Li substituting for Zn in Mg4CdZnO6 in P-3m1 (1 in 4) was studied in DFT-PBEsol, where its lattice constant a equals 3.033 Å, its lattice constant c equals 15.00 Å, its mean distance between the dopant and its 6 nearest neighbours equals 2.167 Å and its relative change in volume per atom equals -0.556 %.
Within PBE+D3(BJ), the N(C) defect (next to 3 Si) in ordered Ge0.5Si0.5C in P3m1, #156 (1 of 18 replaced) is found to have a lattice constant a of 3.170 Å and a mean distance between the dopant and its 3 nearest neighbours of 1.825 Å.
TiGe2O6 in C2, #5 was studied in DFT-PBEsol, where its lattice constant a equals 9.522 Å, its lattice constant b equals 4.969 Å, its lattice constant c equals 5.781 Å, its mass per unit volume equals 3.511 g/cm3, its mean NN distance equals 1.769 Å and its ∠(a, c) of the conventional cell equals 91.34 degrees.
The Pd(Ag) defect in Cu4AgSm in F-43m, #216 (1 of 4 replaced) was studied in DFT-PBEsol (remark: not the ground state), where its lattice constant a equals 7.086 Å, its mean distance between the dopant and its 16 nearest neighbours equals 2.955 Å and its relative change in volume per atom equals -0.785 %.
Sc2O3 in P-3m1 was studied in DFT-PBEsol, where its lattice constant a equals 3.355 Å, its lattice constant c equals 5.544 Å, its mass per unit volume equals 4.238 g/cm3, its mean NN distance equals 2.092 Å and its shortest interatomic distance equals 2.021 Å. Experimentally, Sc2O3 (cubic, Ia-3) has a density of 3.86 g/cm³ (293 K).
Within DFT-r2SCAN, the Cd(In) defect in ordered In0.5Ga0.5Sb0.5As0.5 in R3m, #160 (1 of 7 replaced) is found to have a lattice constant a of 4.286 Å, a lattice constant c of 21.64 Å, a mean distance between the dopant and its 4 nearest neighbours of 2.704 Å and a relative change in volume per atom of -0.870 %.
The Cd(Al) defect in Al2SrSi2 in P-3m1, #164 (1 of 12 replaced) was studied in DFT-PBE, where its lattice constant a equals 4.221 Å, its lattice constant c equals 7.474 Å, its mean distance between the dopant and its 4 nearest neighbours equals 2.677 Å and its relative change in volume per atom equals 1.189 %.
The Ga(Cd) defect in ordered Cd0.5Hg0.5S in R3m, #160 (1 of 7 replaced) was studied in DFT-PBEsol, where its lattice constant a equals 4.142 Å, its lattice constant c equals 20.14 Å, its mean distance between the dopant and its 4 nearest neighbours equals 2.322 Å and its relative change in volume per atom equals -0.449 %.
rock-salt LuS in Fm-3m was studied in DFT-PBEsol, where its lattice constant a equals 5.307 Å. In the lab, LuS (Fm-3m) shows a = 5.355 Å (NaCl type, 298 K).
Within DFT-PBEsol, a thin film exposing the (100) face of Ga2O3 (with a thickness of about 12 Å) is found to have a lattice constant a of 3.050 Å, a lattice constant b of 5.814 Å, a mean NN distance of 1.869 Å and a height difference Δz between the highest and lowest atoms of 10.08 Å.
Within DFT-r2SCAN, ordered Mg0.5Zn0.5O in P-6m2, #187 is found to have a lattice constant a of 3.472 Å and a lattice constant c of 4.276 Å.
Within DFT-r2SCAN, InAlAsP in P3m1 is found to have a lattice constant a of 4.086 Å and a lattice constant c of 6.709 Å.
The Ti(In) defect in ordered YSc0.5In0.5N2 in I-4m2, #119 (1 of 4 replaced) was studied in DFT-PBE, where its lattice constant a equals 4.785 Å, its lattice constant c equals 9.342 Å, its mean distance between the dopant and its 6 nearest neighbours equals 2.227 Å and its relative change in volume per atom equals -1.639 %.
Within DFT-PBE, TaC in I4/mmm, #139 (-2% biaxial strain in the (001) plane) is found to have a lattice constant a of 3.103 Å and a lattice constant c of 4.516 Å.
Within DFT-r2SCAN, PbCdSnTe3 in P3m1 is found to have a lattice constant a of 4.486 Å and a lattice constant c of 10.92 Å.
The Zn(Fe) defect (site 1 of 2) in Ni3Pt2CoFe2 in C2/m, #12 (doped with 12.5% zinc) was studied in DFT-PBE, where its lattice constant a equals 8.989 Å, its lattice constant b equals 5.290 Å, its lattice constant c equals 5.184 Å, its mean distance between the dopant and its 12 nearest neighbours equals 2.646 Å and its relative change in volume per atom equals 0.410 %.
InSc4Y2N7 in I4mm, #107 was studied in DFT-PBEsol, where its lattice constant a equals 3.271 Å and its lattice constant c equals 32.38 Å.
Within DFT-PBEsol, the W(Nb) defect (site 1 of 2) in Nb2MgO6 in P-42_1m, #113 (1 of 8 replaced) is found to have a lattice constant a of 4.711 Å, a lattice constant c of 9.299 Å, a mean distance between the dopant and its 6 nearest neighbours of 1.947 Å and a relative change in volume per atom of -0.202 %.
Within DFT-PBEsol, Sb substituting for Sn in SnSi5 in Cm (1 in 5) is found to have a lattice constant a of 6.847 Å, a lattice constant b of 11.92 Å, a lattice constant c of 3.964 Å, a mean distance between the dopant and its 4 nearest neighbours of 2.607 Å and a relative change in volume per atom of -0.281 %.
Ga6NP2As3 in Cm, #8 was studied in DFT-r2SCAN, where its lattice constant a equals 14.20 Å, its lattice constant b equals 3.819 Å and its lattice constant c equals 9.086 Å.
Within DFT-r2SCAN, the Nb(Ti) defect in Ti2LaLiO6 in Pmm2, #25 (1 of 8 replaced) is found to have a lattice constant a of 3.913 Å, a lattice constant b of 7.815 Å, a lattice constant c of 3.903 Å, a mean distance between the dopant and its 6 nearest neighbours of 1.977 Å and a relative change in volume per atom of 0.734 %.
MoP2 in Cmc2_1, #36 was studied in DFT-PBEsol, where its lattice constant a equals 3.123 Å, its lattice constant b equals 11.14 Å, its lattice constant c equals 4.949 Å, its mass per unit volume equals 6.093 g/cm3, its mean NN distance equals 2.264 Å and its shortest interatomic distance equals 2.162 Å. In experiments on it, a = 3.13, b = 11.12 Å (single crystal, single-crystal X-ray diffraction, on the paper's own axes).
Within DFT-PBEsol, the W(Ta) defect in TaScC2 in R-3m, #166 (1 of 7 replaced) is found to have a lattice constant a of 3.162 Å, a lattice constant c of 15.76 Å, a mean distance between the dopant and its 6 nearest neighbours of 2.179 Å and a relative change in volume per atom of -0.764 %.
Within PBE+D3(BJ), the Te(Br) defect in IrRuBr6 in P-31m, #162 (1 of 18 replaced) is found to have a lattice constant a of 6.436 Å, a lattice constant c of 5.920 Å, a mean distance between the dopant and its 2 nearest neighbours of 2.555 Å and a relative change in volume per atom of -0.451 %.
Te substituting for As (site 3 of 5) in In2Al3As5 in R3m (20% Te) was studied in DFT (LDA), where its lattice constant a equals 4.190 Å, its lattice constant c equals 51.06 Å, its mean distance between the dopant and its 4 nearest neighbours equals 2.683 Å and its relative change in volume per atom equals 5.964 %.
TlAlPAs in R3m was studied in DFT-PBE, where its lattice constant a equals 4.176 Å and its lattice constant c equals 41.16 Å.
The Ge(In) defect in ZnGaInO4 in R3m, #160 (1 of 4 replaced) was studied in DFT-PBEsol, where its lattice constant a equals 3.291 Å, its lattice constant c equals 25.84 Å, its mean distance between the dopant and its 6 nearest neighbours equals 1.982 Å and its relative change in volume per atom equals -1.406 %.
Within DFT-PBE, In3Al3P3Sb2As in P31m is found to have a lattice constant a of 7.283 Å, a lattice constant c of 7.020 Å, a mass per unit volume of 4.309 g/cm3, a mean NN distance of 2.555 Å and a shortest interatomic distance of 2.501 Å.
ordered AlSb0.25P0.25As0.5 in Pm, #6 was studied in DFT-PBEsol, where its lattice constant a equals 5.735 Å, its lattice constant b equals 4.063 Å and its lattice constant c equals 8.141 Å.
Within DFT-PBE, AlCrTiC in P-3m1, #164 is found to have a lattice constant a of 2.962 Å, a lattice constant c of 13.12 Å, a mass per unit volume of 4.626 g/cm3, a mean NN distance of 2.193 Å and a shortest interatomic distance of 1.990 Å.
The Pb(In) defect in 2H delafossite InAgO2 (1 of 8 replaced) was studied in DFT-PBE, where its lattice constant a equals 3.367 Å, its lattice constant c equals 12.79 Å, its mean distance between the dopant and its 6 nearest neighbours equals 2.294 Å and its relative change in volume per atom equals 2.156 %.
Within DFT-PBE, rock-salt YBi in Fm-3m is found to have a lattice constant a of 6.326 Å, a mass per unit volume of 7.815 g/cm3, a mean NN distance of 3.163 Å and a shortest interatomic distance of 3.163 Å. Experimentally, it has a = 6.261 Å.